DFT (r2SCAN) predicts that trigonal Al2Cd2Se5 in P-3m1, no. 164 has a calculated minimum direct energy gap of 1.045 eV.

hybrid DFT (HSE06) predicts that tetragonal PbCs2I2At2 in I4/mmm, no. 139 (at 1.5 GPa) has a calculated minimum direct energy gap of 2.088 eV.

hybrid DFT (HSE06) predicts that Ca3AsBrCl2 in P4/mmm has a calculated minimum direct energy gap of 2.642 eV and a reciprocal of the direction-averaged inverse hole effective mass of 0.429 m0.

PBE0 gives trigonal CsGeO6I in P312, no. 149 (cell parameters taken from RbGeO6I) a calculated minimum direct energy gap of 5.641 eV.

hybrid DFT (HSE06) predicts that rhombohedral AlBN2 in R3m, no. 160 (at 4.5 GPa) has a calculated minimum direct energy gap of 5.475 eV.

hybrid DFT (HSE06) gives orthorhombic ordered Mg0.75Cd0.25S in Cmmm, no. 65 a calculated minimum direct energy gap of 2.602 eV.

HISS predicts that monoclinic RbCl2 in C2/m, no. 12 has a calculated minimum direct energy gap of 5.087 eV.

hybrid DFT (HSE06) predicts that InAl3Ga3P4Sb3 in Cm (+1.5% biaxial strain in the (001) plane) has a calculated minimum direct energy gap of 1.028 eV, a total energy per atom referenced to zero strain of 4.309 meV per atom and a mean biaxial stress (tension positive) of 1.852 GPa.

HISS gives monoclinic Sc2ZnSeS3 in Cm, no. 8 (cell parameters taken from ZnGa2SeS3) a calculated minimum direct energy gap of 3.217 eV.

DFT-LDA predicts that monoclinic W2SrO6 in C2/m, no. 12 has a calculated minimum direct energy gap of 1.381 eV.

CAM-B3LYP predicts that delafossite AlCuO2 in R-3m, no. 166 (-2% [0001] uniaxial strain) has a calculated minimum direct energy gap of 7.192 eV.

hybrid DFT (HSE06) gives triclinic GaAlIn2Se6 in P1, no. 1 (at 2 GPa) a calculated minimum direct energy gap of 1.977 eV.

hybrid DFT (HSE06) gives CsInS2 in I4/mcm a calculated minimum direct energy gap of 3.239 eV and a reciprocal of the direction-averaged inverse hole effective mass of 0.817 m0.

hybrid DFT (HSE06) predicts that orthorhombic Cd2MgSSe2 in Immm, no. 71 has a calculated minimum direct energy gap of 1.307 eV and a reciprocal of the direction-averaged inverse hole effective mass of 0.455 m0.

TM gives monoclinic ordered Cd0.75Hg0.25Te in Pm, no. 6 a calculated minimum direct energy gap of 0.511 eV. Measurements on Cd0.75Hg0.25Te (alloy, F-43m) find an optical gap of 1.15 eV (film, electrodeposited as x = 0.72, annealed at 300 C with Hg loss, optical absorption).

DD-PBE0 predicts that trigonal TiHfGe2C4 in P3m1, no. 156 has a calculated minimum direct energy gap of 1.773 eV.

GW (G0W0 from HSE06) gives tetragonal PbHgLi2O4 in I-42m, no. 121 a calculated minimum direct energy gap of 2.118 eV.

MS2 gives KAuI2 in P63/mmc a calculated minimum direct energy gap of 3.422 eV.

B3LYP gives w-BN (under uniaxial strain of +2.4% in the [1-100] direction, other dimensions fixed) a calculated minimum direct energy gap of 9.882 eV. In experiments on BN (hexagonal layered, P63/mmc), the smallest direct gap is 6.36 eV (film, 300 K, photocurrent excitation spectroscopy).

hybrid DFT (HSE06) gives rhombohedral ordered In1.5Ga0.5O3 in R3, no. 146 a calculated minimum direct energy gap of 3.089 eV.

GW (G0W0 from PBEsol) gives rhombohedral Al2B3N5 in R3m, no. 160 a calculated minimum direct energy gap of 5.162 eV.

SOGGA11-X gives orthorhombic Bi3Al2In in Imm2, no. 44 (cell parameters taken from InAl2Sb3) a calculated minimum direct energy gap of 1.518 eV.

evGW0@r2SCAN gives AgCuAl2Te4 in I-4 (+1% biaxial strain in the (100) plane) a calculated minimum direct energy gap of 2.027 eV.

DFT-LDA gives rhombohedral MoY6O12 in R-3, no. 148 (-3% [11-20] uniaxial strain) a calculated minimum direct energy gap of 2.349 eV.